First-principles data

hexagonal NbW<sub>2</sub>C<sub>3</sub> (P-62m), P = 10 GPa
functional: PBEsol
volume: 10.3 Å³ per atom

monoclinic Cs<sub>4</sub>TlF<sub>5</sub> (C2/m)
functional: HSE06@PBE
theoretical smallest direct gap: 5.948 eV

orthorhombic CoMnCSe (Pmn2<sub>1</sub>)
functional: PBEsol
density: 7.088 g/cm³
mean distance to the nearest neighbour: 2.010 Å
lattice constant a: 2.872 Å
lattice constant b: 6.655 Å
lattice constant c: 5.023 Å
mean distance from the Se site to its 7 nearest neighbours: 2.566 Å

FeO (Fm-3m), started as R-3m
functional: BLYP
density of states within about 0.2 eV of the Fermi level: 0.650 states/eV per atom
mean Fermi velocity: 3.077 10⁵ m/s
spin polarisation near the Fermi level: -98.95 %
largest spin moment on one atom: 3.600 μB
lab value: ordered moment 4.03 μB (for Fe, for the composition Fe₀.₉₉O, at 8 K, by neutron diffraction, on a powder)

trigonal Mg<sub>6</sub>S<sub>5</sub>Se (P3m1)
functional: PET-MAD-S 1.6 (machine-learned potential)
energy of formation: -1.64 eV per atom

tetragonal MgCdTe<sub>2</sub> (P-4m2)
functional: PBE+D3(BJ)
lowest optical phonon at the zone centre (negative if imaginary): 43.04 cm⁻¹

Sr2TiZrO6 (P4/mmm)
functional: PW91
volume: 13.5 Å³ per atom

tetragonal HfSnSi<sub>2</sub>O<sub>8</sub> (I-4m2)
functional: PBE
hole mass (harmonic mean over directions): 2.268 m_e

orthorhombic Ti<sub>2</sub>SiGe (Pmmm), uniaxially strained by +1.6% along [100], zero transverse strain
functional: PBE
theoretical band gap: 0.00 eV

cubic iron (Fm-3m)
functional: PBEsol
elastic constant C44: 262.2 GPa
transverse speed of sound in a polycrystal: 4.561 km/s
elastic Debye temperature: 696.0 K
lab value: Fe (bcc, Im-3m): transverse speed of sound 3226 m/s (polycrystal); Fe (α, bcc): Debye temperature 464 K (calorimetric, low-temperature limit)

PbZn4Se5 (I4/mmm)
functional: PBE
volume: 21.8 Å³ per atom

rhombohedral KNbS<sub>3</sub> (R3m)
functional: r2SCAN
mean electron mass: 0.46 electron masses

1T-platinum ditelluride
functional: r2SCAN+rVV10
volume: 25.1 Å³ per atom
lab value: volume 24.43 Å³/atom (diffraction)

quicklime, P = 0.5 GPa
functional: r2SCAN+D4
hole mass (harmonic mean over directions): 0.879 m_e

cubic BTO, +1% [110] uniaxial strain
functional: vdW-DF-C09
mean electron mass: 0.56 electron masses
lab value: unstrained BaTiO3 (phase not stated): electron mass 10 m_e (smallest effective mass, slightly oxygen-deficient)

orthorhombic ZrTiGe<sub>2</sub> (Pmmn)
functional: PBEsol
energy of formation: -0.61 eV per atom

Sb<sub>2</sub>Se<sub>2</sub>Te, isolated sheet, +2.25% in-plane uniaxial strain perpendicular to the shortest lattice vector
functional: r2SCAN
ionization potential: 5.67 eV

rhombohedral Sn<sub>3</sub>SiO<sub>8</sub> (R-3)
functional: SevenNet-0 (machine-learned potential)
volume: 10.5 Å³ per atom

trigonal As<sub>3</sub>Se<sub>2</sub>S (P-3m1), P = 10 GPa
functional: r2SCAN
density of states within about 0.2 eV of the Fermi level: 0.438 states/eV per atom

orthorhombic BaCl2 (Pnma)
functional: r2SCAN
lowest optical phonon at the zone centre (negative if imaginary): 35.23 cm⁻¹
mean electronic relative permittivity: 3.057
long-wavelength refractive index (mean over directions): 1.748
lab value: refractive index 1.73 (α, at 589 nm)

cubic SrClI (F-43m)
functional: r2SCAN
theoretical band gap: 4.83 eV

tetragonal Zn<sub>2</sub>SeTe (P-4m2)
functional: MACE-MPA-0 (machine-learned potential)
lowest optical phonon at the zone centre (negative if imaginary): 54.78 cm⁻¹

tetragonal CsInHf<sub>2</sub>O<sub>6</sub> (P4/mmm), P = 6 GPa
functional: MACE-MPA-0 (machine-learned potential)
remark: without LO-TO splitting
top optical phonon: 770 cm⁻¹

willemite-II silicon nitride, -4.5% (110) biaxial strain, out-of-plane dimension fixed
functional: GLLB-SC
remark: doubtful
hole mass (harmonic mean over directions): 1.465 m_e